Calculated properties

crystal  space group  case  theory  remark  result  experiment
fergusonite LuNbO4  C2/c  uniaxially strained by +2% along [010], zero transverse strain  HSE12s+SOC  -  computed smallest direct gap 5.736 eV; hole mass (harmonic mean over directions) 1.684 m_e; energy relative to the unstrained cell 3.518 meV/atom; uniaxial stress, positive in tension 4.666 GPa  -
trigonal C5Si2TiV2  P3m1  (0001) biaxial strain, ε = -0.5%  r²SCAN  -  lattice constant a 3.135 Å; lattice constant c 13.22 Å; density 3.925 g/cm³; mean distance to the nearest neighbour 1.909 Å; shortest distance from C to its first shell of neighbours 1.860 Å; longest distance from C to its first shell of neighbours 2.097 Å  -
cubic AlAu2Y  Fm-3m  -  OFR2  -  computed band gap 0.00 eV  -
BaSrTa2O6  P4/mmm  -  r²SCAN  -  volume 13.4 Å³ per atom  -
NbVO5  Cc  +3% uniaxial strain along [010], other dimensions held  r²SCAN  -  electron effective mass 1.92 electron masses  -
tetragonal Br3CsCu  I4/mmm  uniaxially strained by +0.8% along [001]  HSE06  -  mean transverse strain -0.099 %  -
tetragonal CoFeNd2O6  P4/mmm  at p = 10 GPa  PBEsol  -  lattice constant a 3.706 Å; lattice constant c 7.321 Å; density 8.244 g/cm³; mean distance to the nearest neighbour 1.985 Å; shortest distance from Fe to its first shell of neighbours 1.840 Å; longest distance from Fe to its first shell of neighbours 1.853 Å  -
monoclinic Cr2NbSSe5  Cm  uniaxially strained by +1% along [010]  HSE06  -  largest spin moment on one atom 3.040 μB  -
α-Zn3P2  P42/nmc  at 15 GPa  r²SCAN  -  volume 15.8 Å³ per atom  Zn3P2 (P42/nmc) at ambient pressure: volume = 18.59 Å³/atom (diffraction)
tetragonal ordered Cd0.8Zn0.2S  I-4m2  -  PBEsol  -  elastic Debye temperature 238.4 K  -
cubic AuSbSn  F-43m  -  PBEsol  without LO-TO splitting  highest zone-center phonon 100 cm⁻¹  -
rhombohedral C5MoSi4  R3m  -  MACE-MPA-0 (machine-learned potential)  -  lowest optical phonon at the zone centre (negative if imaginary) 100.8 cm⁻¹  -
CdZn4Se3Te2  Cm  -  BEEF-vdW  -  formation energy -0.58 eV per atom  -
rhombohedral Be2Mg3Se2Te3  R3m  -  PBEsol  -  volume 26.0 Å³ per atom  -
orthorhombic Au2CdGeS4  Pmn2_1  +1.6% biaxial (100) strain at constant perpendicular cell length  PBEsol  -  electron effective mass 0.42 electron masses  -
tetragonal Fe5Ta4Ti  P4/mmm  -  optB88-vdW  -  density of states within about 0.2 eV of the Fermi level 0.801 states/eV per atom; spin polarisation near the Fermi level 67.70 %; largest spin moment on one atom 1.080 μB  -